Simulation summary

- Mn₂Ta [P6₃/mmc, no. 194], -0.8% biaxial strain in the (0001) plane: CHGNet 0.3.0 (machine-learned potential) atomic volume 13.1 Å³ per atom; vs measured: unstrained Mn2Ta (P63/mmc): volume 13.26 Å³/atom (diffraction)
- AgNaCl₂ [P3̄m1, no. 164]: PET-OMat-S (machine-learned potential) atomic volume 22.5 Å³ per atom
- Nb₂CSi [Pmc2₁, no. 26]: GGA-PBEsol atomic volume 13.7 Å³ per atom
- AuBS₂ [Pmc2₁, no. 26]: rev-vdW-DF2 atomic volume 19.6 Å³ per atom
- ordered W₀.₇₅Mo₀.₂₅Te₂ [Pm, no. 6]: PBE+D3(BJ) atomic volume 24.6 Å³ per atom
- Au₂GdSb₂ [P2₁/m, no. 11]: PBE+U atomic volume 25.2 Å³ per atom
- Ni₂Co₃Fe₅ [Cmmm, no. 65]: GGA-PBEsol atomic volume 10.8 Å³ per atom
- NaCd4P3 [R-3m]: LDA atomic volume 21.4 Å³ per atom
- CdLi₃ [Fm3̄m, no. 225], -1.5% uniaxial strain along [111]: GGA-PBEsol atomic volume 17.5 Å³ per atom
- Ga₂In₃BN₆ [P3m1, no. 156], at 5 GPa: GFN1-xTB (tight binding) atomic volume 13.0 Å³ per atom
- WNbZr₂C₄ [C2/m, no. 12]: PET-OMat-S (machine-learned potential) atomic volume 11.8 Å³ per atom
- ErS [Fm-3m], -1.2% uniaxial strain along [001]: GGA-PBE (remark: not the ground state) atomic volume 21.4 Å³ per atom; vs measured: unstrained ErS (Fm-3m): volume 20.15 Å³/atom (diffraction)
- MoCrO₆ [P4/mmm, no. 123]: PET-MAD-S 1.6 (machine-learned potential) atomic volume 12.7 Å³ per atom
- MoW₂NbSe₈ [P3m1, no. 156], -1.2% biaxial strain in the (0001) plane: PBE+D3(BJ) atomic volume 19.7 Å³ per atom
- Al₄Zn₃Mg₃N₈ [C2, no. 5], +3% uniaxial strain along [010]: r²SCAN atomic volume 11.2 Å³ per atom
- BaCdAsF [P4/nmm]: optB88-vdW atomic volume 24.2 Å³ per atom
- Au₂Pt₃Ag [C2, no. 5], +1.6% biaxial strain in the (001) plane: SevenNet-0 (machine-learned potential) atomic volume 17.0 Å³ per atom
- TaLi₂AsO₆ [R3, no. 146], -1.2% biaxial strain in the (0001) plane: GGA-PBE atomic volume 9.7 Å³ per atom
- VTiCa₂O₆ [P4/mmm, no. 123]: GGA-PBEsol (remark: doubtful) atomic volume 11.0 Å³ per atom
- chromium(II) oxide [P4₂/mmc, no. 131], -1.6% biaxial strain in the (001) plane: GGA-PBEsol atomic volume 10.6 Å³ per atom
- Nb₂CSb MAX phase: AM05 atomic volume 15.6 Å³ per atom
- Mg₄SSeTe₂ [P4/mmm, no. 123]: PET-OMAD-S (machine-learned potential) atomic volume 22.5 Å³ per atom
- PbGe₇ [P3m1, no. 156], +2.4% uniaxial strain along [1-100]: GGA-PBE atomic volume 26.5 Å³ per atom
- V₄ZrN₅ [Immm, no. 71], +1.2% uniaxial strain along [100]: r²SCAN atomic volume 9.5 Å³ per atom